Calculated properties

1. PtCu6 in R-3: DFT (PBEsol) bulk modulus 184 GPa
2. BiSbSe3, ultrathin sheet: DFT (LDA) ionization potential 5.78 eV
3. RuIrO4 in Cmmm: DFT (PBEsol) theoretical band gap 0.00 eV
4. HfTaV2O6 in R3: DFT (r2SCAN) volume 11.3 Å³ per atom
5. FeCo4Cu8 in C2/m, at 8 GPa: DFT (PBEsol) spin polarisation near the Fermi level -59.08 %, largest spin moment on one atom 2.532 μB
6. manganese(III) sulfide in R-3c: DFT (PBEsol) formation energy -0.68 eV per atom
7. NiPd2CuSn4 in C2/m, +2.4% uniaxial strain parallel to [001]: hybrid DFT (HSE06) volume 19.0 Å³ per atom
8. ordered Ba0.5Sr0.5InSb in P-3m1: PET-MAD-S 1.6 (machine-learned potential) elastic constant C44 26.17 GPa, Poisson's ratio (Hill average) 0.304, longitudinal speed of sound in a polycrystal 3.264 km/s, transverse speed of sound in a polycrystal 1.731 km/s, elastic Debye temperature 176.5 K
9. MoGe2 in P6222, +0.75% biaxial strain in the (0001) plane: r2SCAN+D3(BJ)-ATM volume 15.0 Å³ per atom [lab value: unstrained MoGe2 (Pnma): volume 15.65 Å³/atom (diffraction)]
10. Ir4AgCu in Amm2, +2.4% uniaxial strain parallel to [010]: hybrid DFT (HSE06) density of states within about 0.2 eV of the Fermi level 0.645 states/eV per atom, energy relative to the unstrained cell 5.947 meV/atom, uniaxial stress, positive in tension 4.513 GPa
11. CuBiO2 in P2_1/m: PBE0 theoretical smallest direct gap 2.872 eV
12. LiTiNO in Pmmn: r2SCAN-L (remark: doubtful) mean electron effective mass 0.94 electron masses
13. Nb4Ga2BC in P-3m1: MS0 density of states within about 0.4 eV of the Fermi level 0.346 states/eV per atom
14. ordered In0.5Ga0.5P0.25As0.75 in F-43m: DFT (PBEsol) Vickers hardness (empirical estimate) 5.078 GPa, longitudinal speed of sound in a polycrystal 4.545 km/s, transverse speed of sound in a polycrystal 2.534 km/s, elastic Debye temperature 288.2 K
15. MnFe4Pd2Ni in P4/mmm: PET-OMat-S (machine-learned potential) (remark: without LO-TO splitting) highest zone-center phonon frequency 259 cm⁻¹
16. Cs2PbBr4 in C2/m: PET-MAD-S 1.6 (machine-learned potential) lowest optical phonon at the zone centre (negative if imaginary) 36.23 cm⁻¹
17. C18H15IF3NO in P1: DFT (LDA) (remark: doubtful) hole mass (harmonic mean over directions) 2.857 m_e
18. SrMnCl4 in P2/m, parallel magnetic moments: TM largest spin moment on one atom 4.488 μB
19. MnRhNi6 in Fmmm: GAM (remark: doubtful: it includes the strain energy of another functional's geometry) formation energy -0.04 eV per atom
20. YNiAlGa in Cmc2_1: DFT (r2SCAN) bulk modulus 98 GPa
21. Cs2TiWN4 in I-4: hybrid DFT (HSE06) formation energy -0.83 eV per atom
22. magnesium boron nitride in P4/mmm: evGW@r2SCAN theoretical smallest direct gap 2.330 eV
23. Zr2NbSe2Te4 in P3m1: M11-L theoretical band gap 0.00 eV
24. CuIn2Bi in R3m, (0001) in-plane biaxial strain of -1.2%: hybrid DFT (HSE06) theoretical band gap 0.00 eV
25. Y2Mn3FeSi4 in P-4m2: PET-OMat-S (machine-learned potential) (remark: without LO-TO splitting) highest zone-center phonon frequency 401 cm⁻¹
26. aluminum selenide in Pna2_1: DD-r2SCANH theoretical smallest direct gap 2.149 eV, median energy of the optical transitions 6.337 eV [lab value: Al2Se3 (defect wurtzite, P63mc): band gap 3.1 eV (300 K)]
27. gallium(III) sulfide in I4_1md, +2% uniaxial strain parallel to [001]: mBJ hole mass (harmonic mean over directions) 0.909 m_e
28. Zn4NiCuGa2 in P4/mmm: DFT (r2SCAN) formation energy 0.00 eV per atom
29. Ag3HfF7 in Cm, +1.2% uniaxial strain parallel to [100]: DFT (r2SCAN) (remark: doubtful) hole mass (harmonic mean over directions) 8.359 m_e
30. Sr2UMnO6 in Fm-3m: EV93 largest spin moment on one atom 3.669 μB
31. Hf2NbGe2 in P4/mbm: MACE-MPA-0 (machine-learned potential) (remark: without LO-TO splitting) highest zone-center phonon frequency 223 cm⁻¹
32. Ca5Tl4Sn in P4/mmm: DFT (r2SCAN) volume 28.6 Å³ per atom